First-principles data

Bi₃InS₆ in P2₁/m, element: S by r2SCAN+rVV10 → surface sulfur vacancy formation energy 1.64 eV
SrCa2Ag in Cmcm, (021) surface by DFT (r2SCAN) → surface energy γ 0.52 J/m2
Sc₁₀Ga₃Sb₃ in P-62m by DFT (r2SCAN) (remark: the magnetic order is undecided) → net magnetization 0.05 μB/atom
Na₂Ti₂Si₂O₉ in Pbcn by DFT (r2SCAN) → shear modulus 68 GPa, Young's modulus 168 GPa
NiIrGe2 in Pmc21 by DFT (r2SCAN) → bulk modulus B_0 167 GPa
BaTa₂O₆ in Pbam, ion: Cu, by: interstitial, directions: 1 by HSE06 (on a learned potential's structures, which DFT didn't relax again where its forces were small, with any size correction from that potential's own relaxations, and in HSE06's lattice) → HSE06 migration barrier of interstitial Cu along the lowest-energy path 0.456 eV
Y₃InO₆ in R-3 by r2SCAN+rVV10 → ΔH_f -3.41 eV/atom
MnSn2Se4 in R-3m, scheme: MBD-FI, parts: layers by HSE06+TS (on r2SCAN+rVV10's structures) → HSE06+TS exfoliation energy 20.76 meV/Å²
Ta₄Mo₃Ir (010) surface in Pmmm by DFT (r2SCAN) → surface energy γ 2.94 J/m2
Tb₂MgGe₂ (210) surface in P4/mbm by DFT (PBEsol) → surface energy γ 1.43 J/m2
ZrTi₂N₄ (001) surface in Cmcm by DFT (r2SCAN) → surface energy γ 1.67 J/m2
2H-SiC, Ag interstitial (Agᵢ) by the study of a defect (r2SCAN, against HSE06's band edges) → ΔE_f of the defect at midgap under optimal growth conditions for its formation 9.88 eV, interstitial E_f at E_F = E_g/2 (elemental chemical potential) 9.88 eV
Cd₃BeS₄ in I-42m, As on the Cd site (As_Cd) by the study of a defect (r2SCAN, against HSE06's band edges) → ΔE_f of the defect at midgap under optimal growth conditions for its formation 1.42 eV, defect formation energy at mid-gap on the lowest-energy site under the most favorable growth conditions 1.39 eV
HfCu2 in I4/mmm by DFT (r2SCAN) (remark: the magnetic order is undecided) → maximum local magnetic moment 0.10 μ_B, saturation magnetization 0.05 T, unsigned degree of spin polarisation at E_F 32 %, energy of the lowest non-ferromagnetic order relative to the ferromagnetic state 1 meV per magnetic atom
RbCdCl₃ in Pnma by r2SCAN+rVV10 → ΔH_f -1.82 eV/atom; vs expt.: formation enthalpy -1.775 eV per atom (by solution calorimetry)
Nd₂SiS in Cmcm by r2SCAN+rVV10 (remark: 4f levels left out) → theoretical bandgap energy 0.00 eV
Li₂SiO₃ in Cmc2₁ by hybrid DFT (HSE06) → cell volume per atom 9.8 Å3/atom; vs expt.: volume 9.84 Å³/atom (diffraction)
ZrCoBi in F-43m, (331) surface, no spin by DFT (r2SCAN) (remark: may be polar) → surface energy γ 1.74 J/m2
Al₃₅SnAs₃₆ in P-3m1 by DFT (r2SCAN) → density 4.75 g cm⁻³, energy relative to competing phases 320 meV atom⁻¹, cohesive energy per atom 3.52 eV/atom, DOS at the Fermi level 0.14 per eV per atom
ordered TiGe₀.₅Si₁.₅ in Pmmn, Mo as a dilute alloying solute by DFT (r2SCAN) → Ti-site substitutional solution enthalpy of Mo -0.18 eV, solution energy of Mo on the Ti site at saturation 1.13 eV, volume change per Mo atom substituting for Ti -1.3 Å3
FeGa₇Al₂₄N₃₂ in Cm, element: Fe by harmonic phonons (r2SCAN, with PBEsol+U's Born charges) → frequency of the lowest-lying optic mode at the Brillouin-zone centre (r²SCAN, imaginary taken as negative) 161 cm-1, r2SCAN maximum zone-center phonon frequency without the nonanalytic correction 817 cm-1, softest cell-doubling zone-boundary phonon in r2SCAN (imaginary frequencies given as negative) 105 cm-1, largest-magnitude imaginary frequency in the r2SCAN phonon spectrum (shown as negative, 0 if none) 0 cm-1, ω_max (r2SCAN) 864 cm-1, average phonon frequency ⟨ω⟩ calculated with r2SCAN 502 cm-1
Mn₂ZnGa in P4/mmm by DFT (r2SCAN) → shear modulus 57 GPa, Young's modulus 142 GPa
PdIn₇As₈S₃₂ in C2 by r2SCAN+rVV10 → cell volume per atom 25.0 Å3/atom
ScZr in P-6m2 by r2SCAN+rVV10 → elongation of the Wulff shape 1.05, equilibrium crystal shape (ECS) flatness 1, proportion of the equilibrium particle surface occupied by the dominant facet type 43 %, Wulff-shape surface energy Σγ_hkl A_hkl/ΣA_hkl 1.65 J/m2, energy of formation of a 5 nm nanocrystal 0.331 eV/atom, sphericity of the Wulff shape 0.97